Na2Te (space group Fm-3m) / r2SCAN (remark: without LO-TO splitting) / ω_max(Γ) 156 cm^-1
ZnO (zinc oxide) (space group No. 216), at a pressure of 6 GPa / PBEsol (remark: without LO-TO splitting) / ω_max(Γ) 416 cm^-1 [measured: ZnO (P63mc): highest zone-centre phonon 552 cm⁻¹ (the silent B1 mode, at 10 K, by inelastic neutron scattering, on a single crystal)]
CaRh2P2 (space group I4/mmm) / PBEsol (remark: without LO-TO splitting) / ω_max(Γ) 424 cm^-1
Mg3Sb2 (space group P-3m1), -0.5% uniaxial strain along [11-20] / PBEsol (remark: without LO-TO splitting) / ω_max(Γ) 246 cm^-1
As2 Mg2 Sr1 (space group No. 164) / PBEsol (remark: without LO-TO splitting) / ω_max(Γ) 266 cm^-1
Cu1 Pd2 Sb1 (space group No. 156) / PBEsol (remark: without LO-TO splitting) / ω_max(Γ) 229 cm^-1
tetragonal barium molybdate, at a pressure of 12 GPa / PBEsol (remark: without LO-TO splitting) / ω_max(Γ) 916 cm^-1 [measured: BaMoO4 (I41/a) at ambient pressure: highest zone-centre phonon 892 cm⁻¹ (spontaneous Raman)]
cubic aluminum arsenide, uniaxial strain ∥ [001]: +1.6% / PBE+D3 (remark: without LO-TO splitting) / ω_max(Γ) 350 cm^-1 [measured: unstrained AlAs (zinc blende, F-43m): highest zone-centre phonon 363 cm⁻¹ (Raman)]